- SrAuIn$_{2}$Ge (I4mm), +1% axial strain in the [110] direction: r²SCAN volume 24.7 Å³/atom
- Al$_{5}$InAs$_{6}$ (P$\bar{3}$1m), -3% axial strain in the [1$\bar{1}$00] direction: HSE03 volume 18.8 Å³/atom
- Al$_{2}$CrN$_{3}$ (C2/m): HSE06 volume 8.5 Å³/atom
- sphalerite zinc selenide, under biaxial strain of +1% in the (110) plane: TM volume 22.6 Å³/atom; vs measured: unstrained ZnSe (F-43m): volume = 22.76 Å³/atom (diffraction)
- yellow-phase cesium lead iodide: MACE-MPA-0 (machine-learned potential) volume 48.7 Å³/atom; vs measured: volume = 44.51 Å³/atom (295 K, diffraction)
- Pd$_{2}$Ni$_{3}$In$_{3}$ (P$\bar{6}$2m): r²SCAN volume 16.1 Å³/atom
- IrCo2Al3 (Cmmm): r²SCAN volume 12.1 Å³/atom
- indium selenoiodide (C2/m): HSE06+D3(BJ) volume 32.4 Å³/atom; vs measured: InSeI (I41/a): volume = 36.45 Å³/atom (diffraction)
- MgPb$_{4}$SSe$_{4}$ (R3m): PBEsol0 volume 33.8 Å³/atom
- Y$_{2}$ZnIn (P4/mmm), -2.4% axial strain in the [001] direction: PBEsol volume 23.5 Å³/atom
- SiGe (P$\bar{3}$m1), under biaxial strain of -1.5% in the (0001) plane: PET-OMat-S (machine-learned potential) volume 21.4 Å³/atom
- Ba$_{2}$Zn$_{3}$CdO$_{6}$ (C2): PBEsol volume 13.8 Å³/atom
- Ca$_{3}$Be$_{2}$Cu$_{2}$As$_{4}$ (P$\bar{3}$m1): HSE06 volume 19.2 Å³/atom
- Mg$_{6}$TiO$_{8}$ (Fm$\bar{3}$m), -1.5% axial strain in the [001] direction: PBEsol volume 9.9 Å³/atom
- Pd$_{5}$Al$_{7}$ (I4mm): HSE06 volume 16.5 Å³/atom
- strontium stannate (R$\bar{3}$c): vdW-DF3-opt1 volume 13.3 Å³/atom; vs measured: SrSnO3 (Pnma): volume = 13.13 Å³/atom (diffraction)
- IrNi2PdSi2 (P4mm): HSE06 volume 12.2 Å³/atom
- HfVGa (Imma): HISS volume 16.4 Å³/atom
- AuCl2K (R-3m): PBEsol volume 37.7 Å³/atom
- Ti$_{2}$Ag (I4/mmm): SevenNet-l3i5 (machine-learned potential) volume 17.4 Å³/atom
- Ba3V2O8 (R-3m): BLYP volume 17.0 Å³/atom; vs measured: volume = 15.79 Å³/atom (diffraction)
- Al$_{4}$P$_{3}$Bi (R3m): GFN1-xTB (tight binding) volume 24.7 Å³/atom
- Cu2SiTe3 (Cm): optPBE-vdW volume 27.3 Å³/atom
- SrPdO$_{3}$ (C2/m), under biaxial strain of -1% in the (010) plane: PBEsol volume 13.2 Å³/atom
- Co2PdAl3 (P-3m1): r²SCAN volume 12.5 Å³/atom
- LiMgTlO$_{3}$ (Imm2): PBEsol volume 11.1 Å³/atom
- Nb$_{3}$W$_{5}$ (Pmm2): r²SCAN volume 16.9 Å³/atom
- eta-manganese(II) nitride: HSE06 volume 11.3 Å³/atom
- Pb$_{5}$Se$_{4}$Te (R$\bar{3}$m), under biaxial strain of -1% in the (0001) plane: GFN1-xTB (tight binding) volume 26.6 Å³/atom
- Ag$_{2}$CuSn (P4/mmm): PET-OMat-S (machine-learned potential) volume 17.9 Å³/atom
- FeCoNi$_{2}$ (P4/mmm): MACE-MPA-0 (machine-learned potential) volume 11.2 Å³/atom
- MoZn$_{2}$ (R$\bar{3}$m): r²SCAN volume 14.7 Å³/atom